## MgCaGeO₄ olivine
DFT-HSE06 results
ion-clamped dielectric constant: 2.86
frequency of the lowest-lying optic mode at the zone centre: 77 cm^-1
highest Γ-point phonon frequency including LO–TO splitting: 844 cm^-1

## TaNbO₅ (tantalum niobium oxide) in Cm
DFT-r2SCAN results
ion-clamped dielectric constant: 4.71

## KCu₂NbSe₄ (potassium copper niobium selenide) in Ama2
DFT-r2SCAN results
ion-clamped dielectric constant: 5.94

## Rb₃TbF₆ (rubidium terbium fluoride) in P2₁/c
DFT-r2SCAN results
ion-clamped dielectric constant: 2.00
frequency of the lowest-lying optic mode at the zone centre: 29 cm^-1
highest Γ-point phonon frequency including LO–TO splitting: 467 cm^-1
mean wavenumber of the polar vibrational modes: 61 cm^-1

## ZnBe₃Po₄ in R3m
DFT-r2SCAN results
ion-clamped dielectric constant: 9.00
frequency of the lowest-lying optic mode at the zone centre: 32 cm^-1
highest Γ-point phonon frequency including LO–TO splitting: 458 cm^-1
dielectric factor 1/ε∞ − 1/ε0 in the Fröhlich coupling: 0.0190

## cubic perovskite cesium cadmium fluoride
DFT-r2SCAN results
ion-clamped dielectric constant: 2.51
frequency of the lowest-lying optic mode at the zone centre: 84 cm^-1
highest Γ-point phonon frequency including LO–TO splitting: 428 cm^-1

## orthorhombic perovskite SZO in Pnma
DFT-r2SCAN results
ion-clamped dielectric constant: 4.25
frequency of the lowest-lying optic mode at the zone centre: 95 cm^-1
highest Γ-point phonon frequency including LO–TO splitting: 787 cm^-1
mean wavenumber of the polar vibrational modes: 165 cm^-1

## antimony sulfide in P2₁/m
DFT-r2SCAN results
ion-clamped dielectric constant: 10.68
lab value: Sb2S3 (phase not stated): electronic permittivity 9.5 (single crystal, along c, 90 K, far-infrared reflectivity)

## HgCdS₂ (mercury cadmium sulfide) in Ibam
DFT-r2SCAN results
ion-clamped dielectric constant: 6.31

## sodium aluminium sulfate in C2/m
DFT-r2SCAN results
ion-clamped dielectric constant: 2.40
frequency of the lowest-lying optic mode at the zone centre: 80 cm^-1
highest Γ-point phonon frequency including LO–TO splitting: 1334 cm^-1
wavenumber of the lowest infrared-active vibration: 80 cm^-1
static birefringence: 0.91

## mercury(II) metavanadate in P1̄
DFT-r2SCAN results
ion-clamped dielectric constant: 4.94

## cubic perovskite rubidium magnesium fluoride in Pm3̄m
DFT-HSE06 results
ion-clamped dielectric constant: 2.10
frequency of the lowest-lying optic mode at the zone centre: 146 cm^-1
highest Γ-point phonon frequency including LO–TO splitting: 489 cm^-1

## BiBO in Pca2₁
DFT-HSE06 results
ion-clamped dielectric constant: 3.98
frequency of the lowest-lying optic mode at the zone centre: 46 cm^-1
highest Γ-point phonon frequency including LO–TO splitting: 1355 cm^-1
lab value: BiB3O6 (monoclinic, C2): electronic permittivity 3.3 (single crystal, along c, 300 K, polarized IR reflectivity)

## α-strontium metatantalate
DFT-r2SCAN results
ion-clamped dielectric constant: 4.47
frequency of the lowest-lying optic mode at the zone centre: 44 cm^-1
highest Γ-point phonon frequency including LO–TO splitting: 911 cm^-1
mean wavenumber of the polar vibrational modes: 135 cm^-1

## Rb₃BAs₂ in C2/c
DFT-r2SCAN results
ion-clamped dielectric constant: 4.25

## Ca2ScSbO6 in Fm-3m
DFT-r2SCAN results
ion-clamped dielectric constant: 3.84

## tantala in I4₁/amd
DFT-r2SCAN results
ion-clamped dielectric constant: 4.87
frequency of the lowest-lying optic mode at the zone centre: -16 cm^-1
highest Γ-point phonon frequency including LO–TO splitting: 1000 cm^-1
lab value: Ta2O5 (phase not stated): electronic permittivity 4.8

## CsPb₃LaTe₅ (cesium lead lanthanum telluride) in R3m
DFT-r2SCAN results
ion-clamped dielectric constant: 9.58

## RbScSe₂ (rubidium scandium selenide) in R3̄m
DFT-r2SCAN results
ion-clamped dielectric constant: 5.73
lowest optical phonon frequency: 77 cm^-1
highest Γ-point phonon frequency including LO–TO splitting: 291 cm^-1
largest principal refractive index: 2.52
largest principal value of Z*(Sc): 4.43 e

## cinnabar-type mercury(II) oxide
DFT-r2SCAN results
ion-clamped dielectric constant: 5.72

## ScN₃Cl₂ in P1̄
DFT-r2SCAN results
ion-clamped dielectric constant: 3.74

## BiSeI in Cmc21
DFT-r2SCAN results
ion-clamped dielectric constant: 8.02

## Rb₂Li₂ZrTe₄ (rubidium lithium zirconium telluride) in P4₂/mcm
DFT-r2SCAN results
ion-clamped dielectric constant: 4.33
lowest optical phonon frequency: 17 cm^-1
highest Γ-point phonon frequency including LO–TO splitting: 372 cm^-1
largest principal refractive index: 2.09
largest principal value of Z*(Zr): 1.99 e

## Al(SCN)S in P-1
DFT-r2SCAN results
ion-clamped dielectric constant: 4.27